Calculated properties

SevenNet-0+D3(BJ) (machine-learned potential) gives rhombohedral LiNO₃ (R3̄c, #167) (+1% uniaxial deformation along [11̄00]) a cell volume per atom of 10 Å³ per atom.
DFT (PBEsol) predicts that rhombohedral Ga₂In₅Sb₇ (R3m, #160) has a cell volume per atom of 33 Å³ per atom.
r2SCAN+rVV10 gives monoclinic Ba₄Mo₂O₇S (C2/m, #12) a cell volume per atom of 17 Å³ per atom.
r2SCAN meta-GGA gives tetragonal Hf₂Ir₃MoTi₂ (I4̄m2, #119) (+0.5% biaxial strain parallel to (001)) a cell volume per atom of 16 Å³ per atom.
DFT (PBEsol) predicts that tetragonal BCr₂ (+2% uniaxial deformation along [001]) has a cell volume per atom of 9 Å³ per atom. When unstrained BCr2 (I4/mcm) is measured, the volume is 9.67 Å³/atom (diffraction).
HSE06 hybrid DFT gives trigonal H₆MgSr₂ (P3̄m1, #164) (+2% uniaxial deformation along [112̄0]) a cell volume per atom of 12 Å³ per atom.
DFT (PBEsol) predicts that tetragonal AuBa₂In₇ (P4̄m2, #115) has a cell volume per atom of 28 Å³ per atom.
r2SCAN meta-GGA predicts that monoclinic AsAuSe (P2₁/m, #11) (under an applied pressure of 6 GPa) has a cell volume per atom of 19 Å³ per atom.
PET-OMat-S (machine-learned potential) gives SnGeSe2 (R-3m) (+1% uniaxial strain along [11-20]) a cell volume per atom of 25 Å³ per atom.
DFT (PBEsol) predicts that SrCuTeO6 (P-31m) has a cell volume per atom of 14 Å³ per atom.
r2SCAN meta-GGA gives A15 AuNb₃ (+3% biaxial strain parallel to (111)) a cell volume per atom of 18 Å³ per atom. In the lab, unstrained AuNb3 (Pm-3n) shows a volume of 17.66 Å³/atom (diffraction).
r2SCAN meta-GGA predicts that L12 Cu₃Pd (Pm3̄m, #221) (+0.75% uniaxial deformation along [110]) has a cell volume per atom of 12 Å³ per atom. Measurements on unstrained Cu3Pd (Pm-3m) find a volume of 12.56 Å³/atom (diffraction).
DFT (PBEsol) gives rhombohedral Ba₄BiO₆ (R3̄c, #167) a cell volume per atom of 19 Å³ per atom.
SG4 gives trigonal ordered Cd₀.₇₅Zn₀.₂₅S₀.₇₅Te₀.₂₅ (P3m1, #156) (under an applied pressure of 2 GPa) a cell volume per atom of 25 Å³ per atom.
CHGNet 0.3.0 (machine-learned potential) gives alpha-quartz O₂Si (P3₁21, #152) a cell volume per atom of 14 Å³ per atom. Measurements on it find a volume of 12.58 Å³/atom (diffraction).
r2SCAN+D3(BJ) predicts that Cl (Cmce) has a cell volume per atom of 26 Å³ per atom. Measurements on it find a volume of 27.53 Å³/atom (22 K, diffraction).
r2SCAN meta-GGA gives orthorhombic CrLaO₃ (Imma, #74) a cell volume per atom of 12 Å³ per atom. Experiment gives CrLaO3 (Pnma) a volume of 11.76 Å³/atom (293 K, diffraction).
BEEF-vdW predicts that trigonal Co₂Hf₃NiSi₃ (P3m1, #156) has a cell volume per atom of 16 Å³ per atom.
DFT (PBEsol) gives cubic Cd₃V (Pm3̄m, #221) (-1% uniaxial deformation along [110]) (remark: not the ground state; doubtful: the cells may be in different spin or electronic states, so their differences needn't come from the stated change) a cell volume per atom of 18 Å³ per atom.
DFT (PBEsol) gives rhombohedral Po a cell volume per atom of 36 Å³ per atom. In experiments on it, the volume is 36.61 Å³/atom (diffraction).
SevenNet-0 (machine-learned potential) gives tetragonal Cs₂F₄O₂Te (I4/mmm, #139) (under an applied pressure of 3 GPa) a cell volume per atom of 20 Å³ per atom.
WC gives tetragonal HfSbY (P4/nmm, #129) a cell volume per atom of 24 Å³ per atom.
EAM (force field) predicts that rhombohedral Al₈CoMo₂Pt (R3, #146) (remark: doubtful: it relaxed to a cell whose proportions differ from the given one's by over 8%) has a cell volume per atom of 16 Å³ per atom.
MACE-MPA-0 (machine-learned potential) gives orthorhombic Cu₂Ir (Cmcm, #63) a cell volume per atom of 13 Å³ per atom.